DFT results

Formula & Symmetry & Case & Method & Remark & Result & experiment \\
\hline
AlGaLa & - & (100) film, film thickness ~13 Å, plane indexed on the ordered lattice, In replacing the outermost Al atoms & DFT (PBE) & - & work function Φ 3.3 eV & - \\
monoclinic Ti$_{4}$Hf$_{2}$C$_{3}$N$_{3}$ & Cm & neutral missing Hf atom (next to 2 C and 4 N), supercell size: 36 atoms, reference: pure elements & r²SCAN+rVV10 & doubtful: it includes the strain energy of another functional's geometry & E$_{f}$ 5.3 eV & - \\
hexagonal Pt$_{2}$NaSe$_{3}$ & P6$_{3}$mc & As incorporated on the Se sublattice (site 2 of 2), on 1 of 12 sublattice sites & DFT (PBEsol) & - & lattice parameter along the a axis 7.442 Å; unit-cell parameter c 11.22 Å; ⟨d⟩ from the doped site to its 3 NNs 2.416 Å; ΔV$_{atom}$/V$_{atom}$ -0.139 % & - \\
marcasite RuP$_{2}$ (110) surface & - & slab thickness = 7.7 Å & CHGNet 0.3.0 (machine-learned potential) & - & E$_{surf}$ 0.7 J/m2 & - \\
orthorhombic KCNS (010) surface & Pbcm & slab thickness = 6.6 Å & DFT (PBEsol) & - & EA 1.8 eV & - \\
monoclinic InSb$_{2}$S$_{4}$Cl & C2/m & sheet, 1 monolayer & DFT-LDA & - & VBM depth below vacuum 6.2 eV & - \\
cubic Cu$_{3}$InY$_{4}$ & Im$\bar{3}$m & - & r2SCAN meta-GGA & - & V/N 23 Å3/atom & - \\
wurtzite BP & - & - & r2SCAN meta-GGA & - & calculated smallest direct gap 2.897 eV & BP (F-43m): smallest direct gap 4.25 eV (film, photo- and electroreflectance) \\
tetragonal Co$_{4}$ScYB$_{4}$ & P4/mmm & La incorporated on the Y sublattice, on 1 of 4 sublattice sites & DFT (PBE) & - & lattice parameter along the a axis 3.522 Å; unit-cell parameter c 9.064 Å; ⟨d⟩ from the doped site to its 16 NNs 2.983 Å; ΔV$_{atom}$/V$_{atom}$ 1.724 % & - \\
rhombohedral TiSi$_{6}$C$_{7}$ & R3m & Al incorporated on the Si sublattice (site 6 of 6), 16.7% Al-doped & DFT (PBE) & doubtful & total magnetic moment per cell 0.286 Bohr magnetons; maximum local spin moment 0.177 Bohr magnetons & - \\
monoclinic Ga$_{2}$Ni$_{3}$Sb$_{2}$ (001) surface & C2/m & slab thickness = 10.3 Å & DFT-LDA & - & work function Φ 4.3 eV & - \\
MoSSe & - & As incorporated on the S sublattice in a sheet, 25% As-doped & DFT (PBEsol) & - & calculated largest spacing between adjacent energy levels near the Fermi level 1.469 eV; calculated energy of the lowest unoccupied state relative to the highest occupied state 0.000 eV & - \\
beta-NaFeO2-type ZnGeN$_{2}$ & - & - & DFT-LDA & - & calculated band-gap energy 2.0 eV & band gap 3.42 eV (powder) \\
monoclinic AlAgCl$_{4}$ & C2/m & - & PBE+D3(BJ) & - & hole eff. mass (directional harmonic avg.) 3.042 m_0; polycrystalline shear modulus in the Voigt-Reuss-Hill approximation 8.95 GPa; polycrystalline Young's modulus (Hill) 23.45 GPa & - \\
WS$_{2}$ & - & N incorporated on the S sublattice in a sheet, on 1 of 24 sublattice sites & DFT (PBEsol) & - & total magnetic moment per cell 1 Bohr magnetons; maximum local spin moment 0.215 Bohr magnetons & - \\
MgPbSSe & R3m & (11-20) surface, 8.1 Å film & PBE0@PBE & - & calculated band-gap energy 3.3 eV & - \\